r²SCAN predicts that hexagonal WC in P-6m2 has a density of states within about 0.4 eV of the Fermi level of 0.134 states/eV per atom, a Drude plasma energy (mean over directions) of 3.119 eV, a Drude plasma energy (in the basal plane) of 3.141 eV, a Drude plasma energy (along c) of 3.074 eV, a resistivity times mean free path, ρλ (mean over directions) of 28.36 10⁻¹⁶ Ω m² and a resistivity times mean free path, ρλ (in the basal plane) of 26.86 10⁻¹⁶ Ω m².
LDA predicts that Ag in Fm-3m has a density of states within about 0.4 eV of the Fermi level of 0.270 states/eV per atom.
LDA predicts that C14 SrMg2 in P6_3/mmc has a density of states within about 0.4 eV of the Fermi level of 0.736 states/eV per atom.
GGA-PBE gives CrW in Pm-3m a density of states within about 0.4 eV of the Fermi level of 0.563 states/eV per atom and an energy of mixing from Cr and W in the Im-3m structure of 22.71 meV/atom.
r²SCAN gives rock-salt TaC in Fm-3m (remark: doubtful) a density of states within about 0.4 eV of the Fermi level of 0.297 states/eV per atom.
GGA-PBE gives HfMg2B6 in R-3m a density of states within about 0.4 eV of the Fermi level of 0.231 states/eV per atom and an energy of mixing from MgB2 and HfB2 in the P6/mmm structure of 64.88 meV/atom.
LDA gives RuSiO4 in I4_1md a density of states within about 0.4 eV of the Fermi level of 0.331 states/eV per atom and an energy of mixing from SiO2 and RuO2 in the P42/mnm structure of 80.38 meV/atom.
GGA-PBEsol predicts that L12 LaSn3 in Pm-3m has a density of states within about 0.4 eV of the Fermi level of 0.595 states/eV per atom.
GGA-PBEsol predicts that HfScN2 in P4/mmm (1/1 superlattice) has a density of states within about 0.4 eV of the Fermi level of 0.207 states/eV per atom, a Drude plasma energy (mean over directions) of 6.914 eV, a Drude plasma energy (in the basal plane) of 6.978 eV, a Drude plasma energy (along c) of 6.785 eV, a resistivity times mean free path, ρλ (mean over directions) of 10.31 10⁻¹⁶ Ω m² and a resistivity times mean free path, ρλ (in the basal plane) of 10.15 10⁻¹⁶ Ω m².
GGA-PBEsol predicts that CsCl-type RuSi in Pm-3m has a density of states within about 0.4 eV of the Fermi level of 0.150 states/eV per atom, a shear modulus (Hill average) of 119.6 GPa, a Young's modulus (Hill average) of 313.8 GPa, an elastic constant C11 of 543.4 GPa, an elastic constant C12 of 144.5 GPa and an elastic constant C44 of 83.85 GPa.
GGA-PBEsol predicts that L12 LaPd3 has a density of states within about 0.4 eV of the Fermi level of 0.322 states/eV per atom, a shear modulus (Hill average) of 53.64 GPa, a Young's modulus (Hill average) of 141.7 GPa, an elastic constant C11 of 193.7 GPa, an elastic constant C12 of 100.5 GPa and an elastic constant C44 of 58.95 GPa.
GGA-PBEsol gives D022 TaAl3 a density of states within about 0.4 eV of the Fermi level of 0.190 states/eV per atom, a shear modulus (Hill average) of 109.5 GPa, a Young's modulus (Hill average) of 260.2 GPa, a highest zone-centre vibration of the computed cell of 397.7 cm⁻¹, a Poisson's ratio (Hill average) of 0.189 and a longitudinal speed of sound in a polycrystal of 6.397 km/s.
MS2 gives A15 Nb3Sn a density of states within about 0.4 eV of the Fermi level of 1.138 states/eV per atom.
SCAN gives TaTiC2 in P4/mmm (remark: doubtful) a density of states within about 0.4 eV of the Fermi level of 0.273 states/eV per atom.
rSCAN gives Ga2SbN in P-4m2 a density of states within about 0.4 eV of the Fermi level of 0.397 states/eV per atom.
Experimentally, K (Im-3m) has a shear modulus of 1.3 GPa (bcc), a Young's modulus of 3.6 GPa (bcc), a C11 of 3.7 GPa (300 K), a C12 of 3.14 GPa (A2, single crystal, 298 K, adiabatic) and a C44 of 1.88 GPa (single crystal). GGA-PBEsol gives bcc K a density of states within about 0.4 eV of the Fermi level of 0.764 states/eV per atom, a shear modulus (Hill average) of 1.26 GPa, a Young's modulus (Hill average) of 3.40 GPa, an elastic constant C11 of 4.14 GPa, an elastic constant C12 of 3.49 GPa and an elastic constant C44 of 2.84 GPa.